{"formula": "orthorhombic AlO3Y", "measured": "bulk modulus 192 GPa (GdFeO3-type perovskite, isothermal, from high-pressure compression)", "xc": "LDA", "bulk modulus K [GPa]": 217}
{"formula": "α-As", "measured": "a = 3.75, c = 10.5 Å (A7 (arsenic type), R-3m)", "xc": "OFR2", "a-axis length [Å]": 3.769, "unit-cell parameter c [Å]": 10.333}
{"formula": "chalcopyrite CuInS2", "sg": "I-42d, No. 122", "xc": "r²SCAN0", "highest phonon frequency as q → 0 including the nonanalytic term [cm-1]": 362}
{"formula": "La3Ni", "sg": "Pnma, No. 62", "xc": "MS2", "a-axis length [Å]": 7.063, "lattice parameter b [Å]": 10.091, "unit-cell parameter c [Å]": 6.526}
{"formula": "fcc Sr", "measured": "C44 9.9 GPa (from measured phonon spectra)", "xc": "rev-vdW-DF2", "elastic stiffness constant C33 [GPa]": 15.3, "elastic stiffness constant C44 [GPa]": 15.3, "elastic stiffness constant C66 [GPa]": 15.3}
{"formula": "O7V4", "sg": "P-1, No. 2", "measured": "a = 5.504 Å (four-circle X-ray diffraction, on the paper's own axes)", "xc": "LAK", "a-axis length [Å]": 5.586, "lattice parameter b [Å]": 6.895, "unit-cell parameter c [Å]": 7.005, "angle between the b and c axes [deg]": 63.37, "beta [deg]": 71.63, "unit-cell parameter γ [deg]": 76.51}
{"formula": "rhombohedral perovskite AlO3Pr", "xc": "LDA", "bulk modulus K [GPa]": 215}
{"formula": "Ba3ThSe7", "sg": "Imm2", "xc": "r2SCAN", "heat of formation [eV atom⁻¹]": -1.92}
{"formula": "Ge3La5", "sg": "P6_3/mcm, No. 193", "xc": "rVV10", "heat of formation [eV atom⁻¹]": -0.67}
{"formula": "CePt", "sg": "Cmcm, No. 63", "measured": "a = 3.884, b = 10.845, c = 4.516 Å (diffraction, on the paper's own axes)", "xc": "revPBE+D3", "a-axis length [Å]": 3.759, "lattice parameter b [Å]": 10.892, "unit-cell parameter c [Å]": 4.374}
{"formula": "Fe3Y", "sg": "R-3m, No. 166", "xc": "BEEF-vdW, with its ensemble's spread", "heat of formation [eV atom⁻¹]": -0.08}
{"formula": "AlNTi2", "sg": "P6_3/mmc, No. 194", "xc": "r2SCAN", "elastic stiffness constant C33 [GPa]": 311, "elastic stiffness constant C44 [GPa]": 138, "elastic stiffness constant C66 [GPa]": 134}
{"formula": "Sc5Si3", "sg": "P6_3/mcm, No. 193", "measured": "formation enthalpy -719.1 kJ/mol (solute-solvent drop calorimetry at 1473 K)", "xc": "r2SCAN", "heat of formation [eV atom⁻¹]": -0.81}
{"formula": "B4Mn3", "sg": "Immm, No. 71", "xc": "PBEsol", "magnetic moment [Bohr magnetons per atom]": 0.28}
{"formula": "beryllonite (BeNaO4P)", "xc": "PBE", "heat of formation [eV atom⁻¹]": -2.45}
{"formula": "AlOCl", "sg": "Pmmn", "measured": "formation enthalpy -794.8 kJ/mol (powder, 298 K, solution calorimetry)", "xc": "PBE", "heat of formation [eV atom⁻¹]": -2.35}
{"formula": "tetragonal CsAuBr3 perovskite", "sg": "I4/mmm", "case": "on the r2SCAN+rVV10 structure", "measured": "band gap 1.6 eV", "xc": "mTASK", "theoretical minimum direct energy gap [eV]": 0.56}
{"formula": "C2LaNi", "sg": "Amm2, No. 38", "xc": "B3LYP", "heat of formation [eV atom⁻¹]": -0.32}
{"formula": "defect chalcopyrite CdGa2S4", "sg": "I-4, No. 82", "case": "on the r2SCAN structure", "measured": "smallest direct gap 3.25 eV (thiogallate, 300 K, forbidden transition, optical)", "xc": "r²SCAN0", "theoretical minimum direct energy gap [eV]": 4.28}
{"formula": "Mn3Al2Si3O12", "sg": "Ia-3d", "measured": "a = 11.604 Å (103 K, diffraction)", "xc": "LAK", "a-axis length [Å]": 11.663}
{"formula": "hexagonal O10P4", "sg": "R3c, No. 161", "measured": "formation enthalpy -360 kcal/mol for P2O5, or -2.23 eV/atom (M form, 291 K, from white P, combustion calorimetry)", "xc": "HSE06+D3", "heat of formation [eV atom⁻¹]": -2.02}
{"formula": "Heusler Co2FeSi", "xc": "LAK", "average volume per atom [Å3/atom]": 11.4}
{"formula": "Mn3S12Sb4Sm2", "sg": "C2/m, No. 12", "xc": "BLYP", "remark": "in its own antiferromagnetic order; 4f moments left out", "magnetic moment [Bohr magnetons per atom]": 0.00}
{"formula": "K2AgVS4", "sg": "Fddd", "measured": "volume 26.18 Å³/atom (diffraction)", "xc": "r²SCANh", "average volume per atom [Å3/atom]": 26.3}